formula, symmetry, case, theory, conduction band minimum below the vacuum level [eV], experimental value
FeSO4, Pnma, "(011) surface, ending in half a plane of FeO2 over O, from the bulk band edges", r2SCAN+U, 3.63, -
Ag2SnGeS4, Pmn21, "(120) surface, ending in Sn over AgS2 and S, from the bulk band edges", DFT (r2SCAN), 3.73, -
CsVF4, P2/c, "(010) surface, ending in Cs over Cs and 4 F, from the bulk band edges", hybrid DFT (HSE06), 0.88, -
rock-salt SrSe, Fm-3m, "(210) surface, ending in half a plane of SrSe over SrSe, from the bulk band edges", r2SCAN+rVV10, 2.25, SrSe (Fm-3m): electron affinity = 1.77 eV (temperature dependence of conductivity and thermionic emission)
Hf3SiO8, No. 215, "(111)-oriented surface, outermost layer 3 O, subsurface O and Hf3Si, from the bulk band edges", hybrid DFT (HSE06), 3.07, -
spinel MgIn2O4, No. 227, "(311)-oriented surface, outermost layer half a plane of In, subsurface 3 O, from the bulk band edges", DFT (r2SCAN), 4.05, -
Rb3Au3Sb2, No. 166, "(0001)-oriented surface, outermost layer half a plane of Rb, subsurface Sb, from the bulk band edges", hybrid DFT (HSE06), 1.55, -
Cu2VO3(PO4), Cm, "(010) surface, ending in Cu over 2 O, from the bulk band edges", DFT (r2SCAN), 6.22, -